{"compound": "Na2LiWO3F3", "space_group": "R3", "method": "r2SCAN", "enthalpy of formation [eV atom⁻¹]": -2.8}
{"compound": "MgScS₂", "space_group": "R3̄m", "method": "mBEEF", "enthalpy of formation [eV atom⁻¹]": -1.7}
{"compound": "CO₂", "space_group": "R3̄c", "system": "under 1 GPa", "method": "HSE06+D3", "mean atomic volume [Å³/atom]": 14, "experimental value": "CO2 (Pa-3) at ambient pressure: volume = 14.82 Å³/atom (150 K, diffraction)"}
{"compound": "α-cristobalite SiO₂", "space_group": "P4₁2₁2", "method": "rigid-ion Morse (force field)", "mean atomic volume [Å³/atom]": 13, "experimental value": "volume = 14.11 Å³/atom (10 K, diffraction)"}
{"compound": "Ga₂AlPAs₂", "space_group": "Imm2", "method": "r2SCAN", "remark": "doubtful", "me* [m_e]": 0.36}
{"compound": "La₂YIn₃S₆", "space_group": "C2/m", "system": "(010) biaxial strain, ε = +0.75%", "method": "PBEsol", "calculated Eg^dir [eV]": 1.434}
{"compound": "IrNi₇", "space_group": "Fm3̄m", "system": "ε_[001] = -1.5%, uniaxial", "method": "PBEsol", "crystal density [g cm⁻³]": 11.49, "average nearest-neighbour interatomic distance [Å]": 2.480, "minimum first-shell distance around Ir [Å]": 2.480, "maximum first-shell bond length around iridium [Å]": 2.506, "mean transverse strain ε_trans [%]": 0.583}
{"compound": "BaSc₄Ga₅", "space_group": "P4/mmm", "method": "r2SCAN", "length of lattice vector a [Å]": 3.484, "unit cell dimension c [Å]": 17.31, "crystal density [g cm⁻³]": 5.259, "average nearest-neighbour interatomic distance [Å]": 2.957}
{"compound": "V₅Te₄", "space_group": "I4/m", "system": "under 1.5 GPa", "method": "PBEsol", "mean atomic volume [Å³/atom]": 19}
{"compound": "ordered SnPbSe₀.₅Te₁.₅", "space_group": "Cmmm", "method": "PET-OMAD-S (machine-learned potential)", "polycrystalline shear modulus in the Voigt-Reuss-Hill approximation [GPa]": 20.57, "Young's modulus (Voigt–Reuss–Hill average) [GPa]": 52.58, "ν (Hill average)": 0.278, "longitudinal sound velocity vl (polycrystalline) [km/s]": 3.002, "isotropic aggregate VS [km/s]": 1.664, "ΘD (elastic) [K]": 175.5}
{"compound": "RuPt", "space_group": "Pm-3m", "method": "HSE06", "calculated band-gap energy [eV]": 0.0}
{"compound": "stannite-type Cu₂CdSnS₄", "system": "ε_[100] = -1%, uniaxial", "method": "HSE06", "calculated Eg^dir [eV]": 1.254, "strain energy per atom [meV per atom]": 0.304, "uniaxial stress (+ tensile, − compressive) [GPa]": -0.428, "experimental value": "unstrained Cu2CdSnS4 (tetragonal, I-42m): band gap = 1.38 eV"}
{"compound": "MgZnHg4S6", "space_group": "Cm", "method": "PET-OMat-S+D3(BJ) (machine-learned potential)", "mean atomic volume [Å³/atom]": 24}
{"compound": "SnTe₂", "space_group": "P6₃mc", "method": "r2SCAN", "calculated band-gap energy [eV]": 0.0}
{"compound": "ordered Mg₀.₂₅Cd₀.₇₅S₀.₇₅Se₀.₂₅", "space_group": "Pmm2", "method": "HSE06", "ΔE relative to the Pmmm configuration [meV per atom]": -4.749}
{"compound": "TiNbCo₂Cu", "space_group": "Ama2", "method": "HISS", "density of states within about 0.4 eV of the Fermi energy [states/eV per atom]": 0.431}